Simulation summary

Task: estimate the hybrid DFT (HSE06) result for Zr2Pd4ZnAl (P-3m1).
Answer: calculated energy band gap 0.00 eV

Q: What does hybrid DFT (HSE06) give for YZrSb2 (R-3m)?
A: The calculated energy band gap is 0.00 eV.

Q: What does hybrid DFT (HSE06) give for ordered In0.8Ga0.2As (I-4)?
A: The calculated energy band gap is 0.53 eV.
Experiment gives In0.8Ga0.2As (alloy, zinc blende, F-43m) a band gap of 0.56 eV (film, 77 K, photoluminescence).

Q: What does evGW@r2SCAN give for Cu2CdSiS4 (Pmn21) (+1.5% strain applied along the [010] axis) (remark: doubtful: the differences between the cells may be largely numerical noise or rounding)?
A: The calculated energy band gap is 2.10 eV.
Experiment gives unstrained Cu2CdSiS4 (orthorhombic, Pmn21) a band gap of 2.45 eV.

Task: estimate the DFT-LDA result for PdBr4 (I41md).
Answer: calculated energy band gap 0.00 eV

Task: estimate the MS-B86bl result for scheelite ScVO4 (ε_biax = -1.5% in the (001) plane).
Answer: calculated energy band gap 2.65 eV
When unstrained ScVO4 (I41/amd) is measured, the optical gap is 3.49 eV (77 K, lowest band of the luminescence excitation spectrum).

Q: What does TPSS give for CoAl3 (Cmcm)?
A: The calculated energy band gap is 0.00 eV.

Q: What does DFT (PBEsol) give for MgZn2Se3 (Pmn21) (same cell size and shape as MgZn2S3)?
A: The calculated energy band gap is 2.15 eV.